Computed values

HSE06 predicts that CsMnI₃ (P6₃/mmc) has a theoretical smallest direct gap of 4.013 eV and a largest spin moment on one atom of 4.517 μB. As measured, it has an ordered moment of 3.7 μB (powder, for Mn, neutron diffraction).

HSE06 gives GaAl2PAs2 (Cm) (-2.25% biaxial strain in the (001) plane, other dimensions held) a theoretical smallest direct gap of 2.177 eV.

GW (G0W0 from PBEsol) predicts that Mo2S3Se (P3m1) has a theoretical smallest direct gap of 1.748 eV.

LDA predicts that CaMgAsI (Pmm2) (under biaxial strain of +1% in the (001) plane) has a theoretical smallest direct gap of 1.230 eV.

HSE06 gives anatase (TiO₂) (under biaxial strain of -1.5% in the (100) plane) a theoretical smallest direct gap of 4.001 eV. Experiment gives unstrained TiO2 (anatase, I41/amd) a smallest direct gap of 3.98 eV (experiment quoted from earlier work).

HSE06@PBE predicts that In₂O₃ (P6/mmm) has a theoretical smallest direct gap of 2.127 eV. Measurements on In2O3 (bixbyite, Ia-3) find a band gap of 2.9 eV (direct).

PW91 gives PbCaSn2O6 (P4/mmm) a theoretical smallest direct gap of 2.159 eV.

r²SCAN gives rock-salt AlN a theoretical smallest direct gap of 6.474 eV. Experiment gives AlN (F-43m) a smallest direct gap of 5.93 eV (film, spectroscopic ellipsometry).

HSE06@PBE predicts that Cs2PdC2 (P-3m1) has a theoretical smallest direct gap of 2.776 eV.

r²SCAN0 gives LuGa₂AlO₆ (R3) a theoretical smallest direct gap of 6.640 eV.

HSE06 gives YNbO₂Se₂ (P4̄m2) (in the YNbO₂S₂ lattice) a theoretical smallest direct gap of 0.619 eV.

GLLB-SC predicts that t-ZrO₂ ([100] axis strained by +2%, remaining dimensions unchanged) has a theoretical smallest direct gap of 7.090 eV. Experiment gives ZrO2 (tetragonal, P42/nmc) a smallest direct gap of 5.87 eV (film, nanostructure, 5 nm layers in Al2O3 nanolaminate, Al2O3 absorption subtracted, optical transmission and reflection).

PBEsol predicts that a free-standing 2D crystal of BiSbTe₃ (strained +1.5% along both in-plane axes) has a theoretical smallest direct gap of 0.948 eV.

HSE06@PBE gives a free-standing 2D crystal of SnS₂ (in the PtS₂ lattice) a theoretical smallest direct gap of 2.672 eV.

HSE06 predicts that chalcopyrite CuAlS2 (I-42d) has a theoretical smallest direct gap of 3.123 eV. In the lab, it shows a band gap of 3.58 eV (single crystal, A exciton series limit, low temperature, exciton reflectivity).

HSE06@PBE predicts that H₃TeCCl₃ (P2₁/c) ([010] axis strained uniaxially by -1%) has a theoretical smallest direct gap of 4.142 eV.